Within rev-vdW-DF2, Mo2V2STe7 (space group #156) is found to have a density of states within about 0.4 eV of the Fermi level of 0.478 states/eV per atom, a spin polarisation near the Fermi level of -10.67 % and a largest spin moment on one atom of 0.810 μB.
Within LAK, TiCoSi (space group #62) is found to have a density of states within about 0.4 eV of the Fermi level of 0.682 states/eV per atom.
Nb2MnTe4 (space group C2/m) (spins parallel) was studied in DFT-r2SCAN, where its density of states within about 0.4 eV of the Fermi level equals 0.383 states/eV per atom, its spin polarisation near the Fermi level equals 19.09 % and its largest spin moment on one atom equals 4.267 μB.
Cs2KRuC6N6 (space group #225) was studied in SCAN+rVV10, where its density of states within about 0.4 eV of the Fermi level equals 0.278 states/eV per atom, its spin polarisation near the Fermi level equals -87.28 % and its largest spin moment on one atom equals 0.704 μB.
Within SCAN, InLiO (space group Pmmm) (at 2.5 GPa) is found to have a density of states within about 0.4 eV of the Fermi level of 0.148 states/eV per atom.
Mg2Ru3O8 (space group #12) was studied in DFT-r2SCAN (remark: doubtful: two programs disagree under PBEsol), where its density of states within about 0.4 eV of the Fermi level equals 0.319 states/eV per atom, its spin polarisation near the Fermi level equals -67.45 % and its largest spin moment on one atom equals 1.274 μB.
Within DFT (LDA), Fe2O3 (space group #206) is found to have a density of states within about 0.4 eV of the Fermi level of 1.054 states/eV per atom, a spin polarisation near the Fermi level of -54.96 % and a largest spin moment on one atom of 2.556 μB. Experimentally, it has an ordered moment of 3.65 μB (for Fe, 10 K, neutron powder diffraction).
PtAlO4 (space group Cmmm) was studied in DFT-r2SCAN, where its density of states within about 0.4 eV of the Fermi level equals 0.392 states/eV per atom and its energy relative to the I41md order equals 17.07 meV/atom.
Within DFT-PBEsol, MgMnRu2 (space group R-3m) is found to have a density of states within about 0.4 eV of the Fermi level of 1.094 states/eV per atom and a largest spin moment on one atom of 2.368 μB.
TiRuAl (space group #38) (uniaxial strain ∥ [001]: -3%) was studied in DFT-PBEsol, where its density of states within about 0.4 eV of the Fermi level equals 1.027 states/eV per atom, its energy relative to the unstrained cell equals 8.998 meV/atom and its uniaxial stress, positive in tension equals -6.198 GPa.
TiMo2TaSe8 (space group #187) (with the lattice vectors of TiMo2TaS8) was studied in r2SCAN+rVV10, where its density of states within about 0.4 eV of the Fermi level equals 0.297 states/eV per atom.
Within rVV10, C18H12N2Se2 (space group #2) (external pressure of 4 GPa) is found to have a density of states within about 0.4 eV of the Fermi level of 0.056 states/eV per atom.
Sc4H11F (space group Cm) was studied in DFT-HSE06, where its density of states within about 0.4 eV of the Fermi level equals 0.024 states/eV per atom.
Within TM, CrPd9Au2 (space group #139) is found to have a density of states within about 0.4 eV of the Fermi level of 1.246 states/eV per atom, a spin polarisation near the Fermi level of 20.35 % and a largest spin moment on one atom of 3.091 μB.
Within DFT-r2SCAN, Sc4CuAuAg6 (space group #107) is found to have a density of states within about 0.4 eV of the Fermi level of 0.356 states/eV per atom, a shear modulus (Hill average) of 41.02 GPa, a Young's modulus (Hill average) of 108.7 GPa, an elastic constant C11 of 200.2 GPa, an elastic constant C12 of 27.86 GPa and an elastic constant C13 of 74.72 GPa.
Within DFT-r2SCAN, Co2PtAl4 (space group #12) (R-3m site ordering, fraction of unlike pairs = 100%) is found to have a density of states within about 0.4 eV of the Fermi level of 0.400 states/eV per atom.
Nb3Mn5Co3Zn (space group #156) was studied in DFT-PBEsol, where its density of states within about 0.4 eV of the Fermi level equals 1.172 states/eV per atom, its spin polarisation near the Fermi level equals -3.38 % and its largest spin moment on one atom equals 0.685 μB.
Sr2YScAg4Zn4 (space group C2/m) (+3.38% shear strain between [001] and [010]) was studied in MS-B86bl, where its density of states within about 0.4 eV of the Fermi level equals 0.710 states/eV per atom.
Within DFT-HSE06, Ir2Pb (space group #62) is found to have a density of states within about 0.4 eV of the Fermi level of 0.374 states/eV per atom.
TbPtAs (space group #216) was studied in DFT-r2SCAN, where its density of states within about 0.4 eV of the Fermi level equals 0.179 states/eV per atom, its spin polarisation near the Fermi level equals -82.17 % and its largest spin moment on one atom equals 5.877 μB.
CrN (space group #139) was studied in BEEF-vdW, where its density of states within about 0.4 eV of the Fermi level equals 0.627 states/eV per atom, its shear modulus (Hill average) equals 153.2 GPa, its Young's modulus (Hill average) equals 379.1 GPa, its largest spin moment on one atom equals 2.421 μB, its Poisson's ratio (Hill average) equals 0.237 and its longitudinal speed of sound in a polycrystal equals 8.525 km/s. Experiment gives CrN (B1-NaCl, Fm-3m) a Young's modulus of 400 GPa. Experiment gives CrN (Fm-3m) a Poisson's ratio of 0.22 (film). Experiment gives CrN (orthorhombic antiferromagnetic, Pnma) an ordered moment of 2.36 μB (for Cr, neutron diffraction).
Mg3CdHf4Co6 (space group #6) was studied in vdW-DF2, where its density of states within about 0.4 eV of the Fermi level equals 0.852 states/eV per atom.
ZrV2O6 (space group Cm) (spins up-up-down) was studied in WC, where its density of states within about 0.4 eV of the Fermi level equals 0.597 states/eV per atom, its spin polarisation near the Fermi level equals 24.01 %, its largest spin moment on one atom equals 0.814 μB and its energy relative to the parallel start equals 74.91 meV per V atom.
Within DFT-HSE06, ZrMo2SnSe8 (space group P2/m) (at 4 GPa) is found to have a density of states within about 0.4 eV of the Fermi level of 0.199 states/eV per atom.